Computed values

Within HSE06, V$_3$WCo$_4$Ge$_4$ [No. 6] is found to have a calculated band gap of 0.0 eV. The (010) surface of La2WN4 [Fddd] (8.0 Å film) was studied in HSE06, where its electron affinity equals 3.0 eV. C$_3$NH$_5$Br [No. 2] was studied in rVV10, where its atomic volume equals 11 A^3/atom. In the lab, it shows a volume of 10.66 Å³/atom (100 K, diffraction). a MgSc$_3$Au$_2$(1 1 0) slab [No. 123] (9.7-Å-thick slab) was studied in HSE06 (remark: doubtful: it includes the strain energy of another functional's geometry), where its E$_{surf}$ equals 1.2 J/m^2. Within optB88-vdW, the (100) surface of BaRuZnP [P4/nmm] (4.0 Å film) is found to have a calculated band gap of 0.0 eV. Within LDA, W$_3$RhB$_3$ [No. 63] is found to have a mean density of states in a window of roughly ±0.4 eV centred on E$_F$ of 0.412 states/eV per atom. Ni2BiSbP2 [P21] was studied in r2SCAN, where its density ρ equals 8.145 g/cm³, its average distance from each atom to its closest neighbor equals 2.401 Å, its cell parameter a equals 5.922 Å, its lattice parameter b equals 5.932 Å, its cell length c equals 5.923 Å and its angle between the a and c axes of the conventional cell equals 91.51 deg. Within r²SCAN+D3(BJ), Al$_5$GaSe$_6$ [No. 8] is found to have a formation energy per atom of -0.8 eV atom⁻¹.